Computed values

r²SCAN+D3(BJ) gives CS2 [No. 60] a cell volume per atom of 26.4 Å³ per atom.

TASK gives C12H12N2Te2 [No. 2] (at 2 GPa) an orientationally averaged effective hole mass (harmonic average) of 0.981 m₀.

DFT (r2SCAN) gives YRh2InGe [No. 129] a formation energy from the elements of -0.84 eV atom⁻¹.

r²SCAN+D3(BJ) gives InAl3AsSb3 [No. 38] an onset energy of strong light absorption (abs. coeff. 10/μm) of 2.205 eV, a reflectance (589 nm) of 36.35 %, an index of refraction n for 589 nm light of 4.005, an extinction coefficient k at 589 nm of 0.341, an index of refraction n for 193 nm light of 0.941 and an extinction coefficient k at 193 nm of 2.400.

DD-r²SCANH predicts that Sc2VPO8 [No. 119] (at 3 GPa) has a theoretical min. direct gap of 5.370 eV. In the lab, ScV0.5P0.5O4 (alloy, I41/amd) at ambient pressure shows a band gap of 3.46 eV (295 K, diffuse reflectance).

DFT (r2SCAN) predicts that MoAu3 [I4/mmm] (remark: doubtful) has a magnetic moment of 0.63 Bohr magnetons per atom.

SevenNet-0+D3(BJ) (machine-learned potential) gives TaI3Br [No. 12] a lowest zone-center optical phonon frequency (negative if imaginary) of 33.82 cm-1.

DFT-PBEsol gives alpha-SrSiO3 [C2/c] (-0.5% biaxial strain in the (010) plane) a cell volume per atom of 14.7 Å³ per atom. In experiments on unstrained SrSiO3 (C2/c), the volume is 14.87 Å³/atom (293 K, diffraction).

DFT (r2SCAN) predicts that Mg2SiO4 [No. 164] (biaxial ε_∥ = -2.4%, (0001) plane) has an orientationally averaged effective hole mass (harmonic average) of 3.586 m₀, a ΔE vs. the undeformed cell of 10.50 meV per atom and an average in-plane normal stress (+ tensile, − compressive) of -6.776 GPa.

AM05 gives CoNi2Sn8 [No. 2] a density of states N(E) averaged over approximately E_F ± 0.4 eV of 0.491 states/eV per atom.

DFT (r2SCAN) predicts that Mn2Fe3Pt2Ni [No. 25] (at 9 GPa) (remark: not the ground state) has a density of states N(E) averaged over approximately E_F ± 0.2 eV of 0.611 states/eV per atom, a spin polarization P close to the Fermi level of -50.41 % and a maximum spin magnetic moment on a single atom of 3.785 μB.

SCAN0 gives AlAsO4 [No. 20] a cell volume per atom of 15.2 Å³ per atom. In the lab, AlAsO4 (P3121) shows a volume of 13.61 Å³/atom (173 K, diffraction).

DFT-PBEsol predicts that V2TiZr2N5 [R3m] (+1.5% uniaxial strain along [0001]) has a density of states N(E) averaged over approximately E_F ± 0.2 eV of 0.495 states/eV per atom, a ΔE vs. the undeformed cell of 1.991 meV per atom and a σ_uniaxial (tensile > 0) of 4.802 GPa.

DFT (r2SCAN) predicts that TiMnAs [No. 189] (remark: doubtful) has a formation energy from the elements of -0.73 eV atom⁻¹.

DFT-PBEsol gives CaPdPtGe2 [I-4m2] a formation energy from the elements of -0.76 eV atom⁻¹.

HSE06+D3(BJ) gives PbH3BrClF [Pnma] (on the lattice of SnH3BrClF) an electron effective mass m* of 1.48 m₀.